Simulation summary

1. Ir2Pt2GeSi3 (space group Pm): PET-OMat-S (machine-learned potential) (remark: without LO-TO splitting) top optical phonon 406 cm-1
2. WMoSe6 (space group Amm2): rVV10 (remark: without LO-TO splitting) top optical phonon 334 cm-1
3. indium gallium phosphide (InGa5P6) (space group P3m1): GFN1-xTB (tight binding) (remark: without LO-TO splitting) top optical phonon 368 cm-1
4. ruthenium palladium nickel silicide (RuPdNi2Si4) (space group Pm): SevenNet-0 (machine-learned potential) (remark: without LO-TO splitting) top optical phonon 367 cm-1
5. 2H-SiC (space group P63mc), at 12 GPa, started as wurtzite: DFT-PBEsol (remark: without LO-TO splitting) top optical phonon 877 cm-1; vs experimental value: SiC (3C (zinc blende), F-43m) at ambient pressure: highest zone-centre phonon 797.5 cm⁻¹ (292 K, FTIR reflectance)
6. HfSeTe, sheet, +1.2% biaxial strain in its plane: DFT-PBE (remark: without LO-TO splitting) top optical phonon 198 cm-1
7. lead zinc selenide (PbZnSe2) (space group P63mc): DFT-r2SCAN (remark: without LO-TO splitting) top optical phonon 210 cm-1
8. Cu3Au-type PdCu3, -2% biaxial strain in the (001) plane: PET-OMat-S (machine-learned potential) (remark: without LO-TO splitting) top optical phonon 243 cm-1